1. RbCaVCl6 in P312, no. 149: HSE06 largest spin moment on one atom 1.888 μB
2. CrPS3Te in C2/m, sheet, 2 layers: r2SCAN largest spin moment on one atom 2.891 μB
3. KGdS2 in R-3m, no. 166, (11-20) slab, 4.0 Å thick film: HSE06 electron affinity 1.94 eV
4. ilmenite-type zinc metastannate, substitutional indium impurity at the zinc site, 1 out of 8: r2SCAN computed widest gap near the Fermi level 1.898 eV, computed gap between filled and empty levels 0.000 eV [measured: undoped ZnSnO3 (R-3): optical gap = 3.7 eV (at an unstated temperature, by optical absorption)]
5. Hf3ZrSe8 in R-3m, no. 166: r2SCAN+D3(BJ) electron effective mass 0.40 m_e
6. SrMgCu2Ga2 in C2/m: optB88-vdW density of states within about 0.4 eV of the Fermi level 0.387 states/eV per atom
7. Au4CuGa in Cmmm, no. 65, (100) slab, 8.3 Å thick film: HSE06 work function 4.75 eV
8. Cu2GeS2Se in Imm2, no. 44, (010) slab, 22.4 Å thick film: GAM (remark: doubtful: it includes the strain energy of another functional's geometry) surface energy 0.27 J/m2
9. nickel tantalate in P4_2/mnm, no. 136, (001) slab, 13.5 Å thick film: PBEsol surface energy 2.48 J/m2
10. PtNi2CuAl4 in P4mm, no. 99, (110) slab, 6.2 Å thick film: HSE06 work function 4.87 eV
11. InAl3P2Sb2 in P3m1, no. 156, neutral aluminum monovacancy (next to 4 Sb), 32-site supercell: DD-RSH-CAM (remark: doubtful) computed widest gap near the Fermi level 0.203 eV, computed gap between filled and empty levels 0.000 eV, net spin moment of the cell 0.500 μB, largest spin moment on one atom 0.057 μB
12. WIr3, (100) film, about 9 Å thick ({0001} on the underlying hexagonal axes), with Ni for the outermost Ir: PBEsol computed band gap 0.00 eV
13. Ag2SiTe3 in Imm2, (010) surface, 6.5 Å film: mBEEF (remark: doubtful: it includes the strain energy of another functional's geometry) surface energy 0.15 J/m2
14. Ti4O5 in I4/m, no. 87, substitutional lead impurity at the titanium site, 1 out of 16: GFN1-xTB (tight binding) density of states within about 0.4 eV of the Fermi level 1.790 states/eV per atom
15. SrPuO4 in R-3m: PBEsol+U (remark: doubtful) density of states within about 0.4 eV of the Fermi level 0.253 states/eV per atom, spin polarisation near the Fermi level 93.36 %
16. SnGe6 in Imm2, no. 44: HSE03 density of states within about 0.4 eV of the Fermi level 0.022 states/eV per atom